Simulation summary

Calculations on a (110) slab of FeSbO$_4$ (iron antimonate) (I4$_1$md, #109) (7.1 Å thick film) with GGA-PBE yield an ionization potential (IP) of 6.15 eV.
Calculations on a (010) slab of Ge$_4$Si$_3$C (Cm, #8) (9.4 Å thick film) with GGA-PBEsol yield an ionization potential (IP) of 4.82 eV.
With PW91, we obtain for the (010) surface of Nb2O5 (Pmmn) (12.9 Å film) an ionization potential (IP) of 5.85 eV. In experiments on Nb2O5 (phase not stated), the ionisation energy is 7.79 eV.
With DFT-LDA, we obtain for a 2D form of SnO$_2$ (tin dioxide) (P6$_3$mc, #186) (layer count 2) (remark: doubtful) an ionization potential (IP) of 8.83 eV. In experiments on SnO2 (rutile, P42/mnm), the ionisation energy is 8.5 eV.
Calculations on a (010) slab of BiSeI (bismuth selenoiodide) (Pnma, #62) (6.3 Å thick film) with PBE+D3(BJ) yield an ionization potential (IP) of 5.51 eV. Experiment gives BiSeI (Pnma) an ionisation energy of 6.3 eV (approximate, BiOI contamination on sample surface).
Calculations on a (001) slab of Na$_3$AsS$_4$ (sodium thioarsenate) (I$\bar{4}$3m, #217) (10.5 Å thick film) with GGA-PBEsol yield an ionization potential (IP) of 5.97 eV.
Calculations on a sheet of CdPbSn2Cl8 with GGA-PBEsol yield an ionization potential (IP) of 6.87 eV.
With WC, we obtain for the (100) surface of tetragonal Cs2InAlBr4Cl2 (#139) (slab thickness = 15.8 Å) (remark: doubtful: the cells may differ in a second way, such as a distortion that only some of them made, so their differences needn't come from the stated change) an ionization potential (IP) of 5.77 eV.